Computed values

tetragonal IrCu7 (P4/mmm), -1.5% uniaxial deformation along [110]; GGA-PBEsol; volume 11.8 Å3/atom
rhombohedral ZnHgSTe (R3m); GGA-PBEsol; volume 26.6 Å3/atom
InMo (Pm-3m); vdW-DF-cx; volume 17.6 Å3/atom
BaSrPCl (P4/mmm); r²SCAN; volume 31.7 Å3/atom
tetragonal cobalt distannide (I4/mcm), biaxial ε_∥ = +1.5%, (001) plane; GGA-PBEsol; volume 18.1 Å3/atom [experimental value: unstrained CoSn2 (I4/mcm): volume 18.42 Å³/atom (diffraction)]
cubic technetium mononitride (Pm-3m); GGA-PBE; volume 10.9 Å3/atom
rhombohedral SnSi4C3Ge2 (R3m), pressure: 4.5 GPa; GFN1-xTB (tight binding); volume 15.3 Å3/atom
LiAg2Tl (I4/mmm); SevenNet-l3i5 (machine-learned potential); volume 19.1 Å3/atom
tetragonal GeIn2S2Te2 (I-4m2); GGA-PBE; volume 26.4 Å3/atom
Ga2Al2AsP3 (Fmm2), +1% uniaxial strain along [010]; PBE+D4; volume 20.9 Å3/atom
hexagonal CaAgGe (P-62m), biaxial ε_∥ = +1%, (0001) plane; GGA-PBE; volume 22.2 Å3/atom
tetragonal SrSbSe2F (P4/nmm); SevenNet-l3i5+D3(BJ) (machine-learned potential); volume 23.7 Å3/atom
hexagonal BaCo6As4 (P-6m2); GGA-PBE; volume 14.2 Å3/atom
rhombohedral Ga7N3As3P (R3m); GGA-PBE; volume 18.0 Å3/atom
orthorhombic NbWMoSi6 (Fmm2); rev-vdW-DF2; volume 14.1 Å3/atom
rhombohedral In4GaAsSb4 (R3m); vdW-DF-cx; volume 33.1 Å3/atom